LiAu14Zn10In3 [P63/mmc] / DFT (r2SCAN) / bulk modulus B0 113 GPa
Al2Pd3Ba [P6/mmm, hexagonal] / DFT (r2SCAN) / bulk modulus B0 98 GPa
Y2HfO5 [C2/c] / DFT (r2SCAN) / ΔHf -3.81 eV per atom
CdLi2GeO4 [P21, monoclinic] / HSEsol / volume per atom 11.6 Å3/atom; vs experimental value: CdLi2GeO4 (Pmn21): volume 11.65 Å³/atom (diffraction)
tetragonal BiOCl [P4/nmm] / r²SCAN+D4 / shear modulus of elasticity 33 GPa / Young's modulus E 82 GPa
(10-11)-oriented Be2Y surface [P6/mmm, hexagonal] / DFT (r2SCAN) / workfunction 2.92 eV
Nb2CdHgO7 [Ima2, orthorhombic] / DFT (r2SCAN) / net magnetization 0.00 μ_B/atom
Hf3Ca2O8 [C2/m, monoclinic] / hybrid DFT (HSE06) / calculated Eg 5.84 eV
Mn2TiO5 [Cmcm], (001) surface, slab: large / the study of adsorption in HSE06 (starting from r²SCAN's structures) / HSE06 adsorption energy of OH 1.56 eV
Al2Ga2Ni11Fe [P4/mmm, tetragonal] / DFT (r2SCAN) / net magnetization 0.37 μ_B/atom
SbSeCl [P3m1, trigonal] / DD-r²SCANH with spin-orbit coupling / DD-r2SCANH minimum direct gap minus fundamental gap 0.03 eV
V2Hg3O6 [P-1, triclinic] / r²SCAN+rVV10 / ΔHf -1.74 eV per atom